DFT results

With the relaxation of a second structure type (r2SCAN), we obtain for ceria (CeO2) a theoretical functional's gap in the rutile form of 2.34 eV.
Calculations on perovskite CaMoO3 with r2SCANh yield a theoretical band gap of 0.99 eV.
With r2SCAN+U, we obtain for SnV3O9 (Cc, no. 9) a shear modulus of 26 GPa and a Young's modulus of 63 GPa.
With G0W0@HSE06 with spin-orbit coupling, we obtain for Cs2Te (Fm-3m, no. 225) an inversion energy by G0W0 (negative if inverted) of 3.95 eV and a margin of the class by G0W0 of 3.95 eV.
Calculations on L10 CoNi (P4/mmm) with r2SCAN yield a shear modulus of 91 GPa and a Young's modulus of 240 GPa. When CoNi (fcc, Fm-3m) is measured, the shear modulus is 69.6 GPa and the Young's modulus is 183.4 GPa (tensile test).
With r2SCAN, we obtain for the (01-1) face of Ba3SrSb2O9 (P-1, no. 2) (remark: may be polar) a surface energy of 1.07 J/m2.
Calculations on TiV3O9 (P21, no. 4) with r2SCAN+U (remark: the magnetic order is undecided) yield a net moment of 0.08 μB/atom.
With r2SCAN, we obtain for Mn2AlSi (I4/mmm) a volume of 12.9 Å³/atom.
Calculations on Ba2RhGe (R3m, no. 160) with r2SCAN yield an energy of formation of -0.56 eV/atom.
Calculations on Cr3GaN (P-4m2) (wavelength: 633, thickness: 10) with r2SCAN yield a least plasma energy over polarisations of 1.57 eV, a ratio of the second-greatest to the greatest of the three principal plasma energies of 1, a reflectance at 633 nm of 46 %, a plasmonic quality −ε1/ε2 at 633 nm of 0.00, a lightness L* of 73 and a redness a* of 3.
With PBEsol, we obtain for spinel CuTi2S4 (Fd-3m) a volume of 17.2 Å³/atom. Measurements on it find a volume of 17.89 Å³/atom (293 K, diffraction).
Calculations on the (10-1) face of CF4 (C2/c, no. 15) with r2SCAN+rVV10 yield an ionization energy of 10.81 eV.